As measured, CsTlF3 (Fm-3m) has a = 9.545 Å (synchrotron powder XRD). Within LDA, CsTlF₃ (#225) is found to have a unit-cell edge length a of 9.306 Å, a mass density of 6.498 g cm⁻³, a nearest-neighbor distance averaged over all atoms of 2.413 Å and a Tl–neighbour distance averaged over the 6 closest atoms of 2.327 Å.
TiMo₃C₃N (#156) was studied in MACE-MPA-0 (machine-learned potential), where its heat of formation equals -0.18 eV per atom.